crystal	space group	case	method	result	measured
RbSb	P212121, orthorhombic	-	PBEsol	atomic volume 41.8 Å³/atom	volume 42.17 Å³/atom (diffraction)
CuSrZn3(100) surface	Cmcm, orthorhombic	9.0 Å film	r2SCAN	specific surface energy 0.86 J m-2	-
Al3Zr2	Fdd2, orthorhombic	-	LDA	DOS near EF (about ±0.4 eV) 0.595 states/eV per atom	-
GaMg2N4Sb	Pmn21, orthorhombic	-	r2SCAN	lattice parameter a 6.550 Å; b-axis lattice constant 5.872 Å; unit cell dimension c 5.340 Å	-